- monoclinic CoGe: GGA-PBEsol a 11.53 Å, unit-cell parameter b 3.711 Å, unit-cell parameter c 4.864 Å, ρ 8.515 g/cm3, ⟨dNN⟩ 2.365 Å, lattice parameter β (conventional cell) 99.62 degrees [experiment: a = 11.65, b = 3.807, c = 4.945 Å (on the paper's own axes), density 8.24 g/cm³ (Ni3Sn4 type, pycnometric)]
- CaZrO3 [P3m1, no. 156], Lu_Zr defect, ε_biaxial = +2%, strain plane (0001) in the ordered-cell basis, doping level 1/6: DFT-LDA a 3.596 Å, unit-cell parameter c 5.506 Å, average of the 4 shortest interatomic distances from the doping site 2.142 Å, lattice volume change on a per-atom basis 0.710 %
- GeAs, free-standing 2D crystal: r²SCAN a 3.770 Å, unit-cell parameter b 21.91 Å, thickness t measured between outermost atomic centres 5.018 Å
- InGaZnO4 [R3m, no. 160]: DFT-LDA a 3.278 Å, unit-cell parameter c 25.48 Å, ρ 6.593 g/cm3, ⟨dNN⟩ 1.960 Å, minimum atomic pair distance r_min 1.893 Å [experiment: InGaZnO4 (amorphous): density 5.9 g/cm³ (film, X-ray reflectivity)]